As measured, LiTaO3 (R3c) at ambient pressure has a volume of 10.56 Å³/atom (diffraction). lithium tantalate (LiTaO3) (R3c, #161) (12 GPa) was studied in LDA, where its V/N equals 9 A^3/atom. Pb3SnTi2O9 (Cmmm, #65) was studied in r²SCAN, where its V/N equals 13 A^3/atom. Pb3Sn2Se2Te3 (I4mm) (at 2 GPa) was studied in PET-OMat-S (machine-learned potential), where its V/N equals 31 A^3/atom. Ga4NAs2Sb (Pmm2, #25) was studied in PET-OMat-S (machine-learned potential), where its V/N equals 21 A^3/atom. Within r²SCAN, Sr2NbTiO6 (P4/mmm, #123) is found to have a V/N of 13 A^3/atom. Within r²SCAN+rVV10, ZrSSe (P-3m1, #164) is found to have a V/N of 24 A^3/atom. Within SevenNet-l3i5 (machine-learned potential), Ru2Cu (P4/mmm, #123) is found to have a V/N of 16 A^3/atom. WNbS2Se2 (P3m1, #156) was studied in rev-vdW-DF2, where its V/N equals 20 A^3/atom. Experiment gives Hf (P63/mmc) a volume of 22.38 Å³/atom (diffraction). Within GGA-PBEsol, face-centered cubic hafnium (remark: doubtful) is found to have a V/N of 22 A^3/atom. When SrFCl (P4/nmm) is measured, the volume is 19.74 Å³/atom (diffraction). matlockite-type SrFCl was studied in PET-MAD-S 1.6 (machine-learned potential), where its V/N equals 20 A^3/atom. When CuI (F-43m) at ambient pressure is measured, the volume is 27.74 Å³/atom (diffraction). Within PET-OMAD-S+D3(BJ) (machine-learned potential), gamma-copper(I) iodide (F-43m, #216) (2 GPa) is found to have a V/N of 25 A^3/atom. Within GFN1-xTB (tight binding), NbWSe4 (P-6m2, #187) is found to have a V/N of 18 A^3/atom. As measured, PbTe (Fm-3m) has a volume of 29.18 Å³/atom (diffraction). rock-salt lead telluride (Fm-3m, #225) was studied in GGA-PBEsol, where its V/N equals 33 A^3/atom. AuNiCu4Ga4 (P4mm, #99) was studied in GGA-PBEsol, where its V/N equals 14 A^3/atom. MgYV2O6 (P2_1, #4) was studied in PBE+U, where its V/N equals 11 A^3/atom. BaAlSi (P-6m2) was studied in r²SCAN, where its V/N equals 28 A^3/atom.